- AgGaTe2 [#122]: AM05 volume per atom 30.1 Å^3/atom; vs experiment: volume 29.51 Å³/atom (diffraction)
- CuV2 [#69]: SG4 volume per atom 12.4 Å^3/atom